Computed values

crystal; symmetry; theory; cell volume per atom [A^3/atom]; expt.
Tl3NpSn2Te6; C2/m; r2SCAN+rVV10; 34.1; -
Au2SnTe3; Imm2; r2SCAN+rVV10; 32.0; -
triclinic AsO2; P-1, #2; r2SCAN+rVV10; 13.2; AsO2 (Pnma): volume = 13.63 Å³/atom (diffraction)
orthorhombic WVO4; Pna21, #33; r2SCAN+U; 10.6; -
triclinic AuAg5Te6; P-1, #2; r2SCAN+rVV10; 26.0; -
La2Pd2Pb; P4/mbm; r²SCAN; 25.3; volume = 24.87 Å³/atom (diffraction)
BaCaBi3; Pnna; r2SCAN+rVV10; 34.9; -
tetragonal YLa6Ca; P4/mmm, #123; r²SCAN; 38.9; -
Zr3TcHg2; P4/mmm; r²SCAN; 20.3; -
orthorhombic MnLaC2; Amm2, #38; r²SCAN; 14.6; -
cubic Bi12O20As; I23, #197; r²SCAN; 16.4; -
monoclinic C2H12Br4HgN2O; P21/m, #11; r2SCAN+rVV10; 12.8; volume = 13.15 Å³/atom (100 K, diffraction)
orthorhombic Ga5Co2Sr; Immm, #71; r²SCAN; 17.4; -
tetragonal CrHg2Rb2Br4; I4/mmm, #139; r2SCAN+rVV10; 30.9; -
Li5RhO4; P2/m; r²SCAN; 8.3; -
monoclinic AuLaSrSe3; P21/m, #11; r2SCAN+rVV10; 27.6; -